monoclinic C20H18 (C2), +2.4% equibiaxial strain in (001)
functional: r2SCAN+D3(BJ)
average volume per atom: 8.9 Å³ per atom
experiment: unstrained C20H18 (C2): volume = 9.16 Å³/atom (130 K, diffraction)

rhombohedral LiCdSeH (R-3m)
functional: DFT-r2SCAN
formation energy from the elements: -0.56 eV/atom

zircon-type bismuth vanadate, -2.4% equibiaxial strain in (001)
functional: PBE0
calculated minimum direct band gap: 4.182 eV

rhombohedral BaPbI (R-3m)
functional: rev-vdW-DF2
average volume per atom: 43.4 Å³ per atom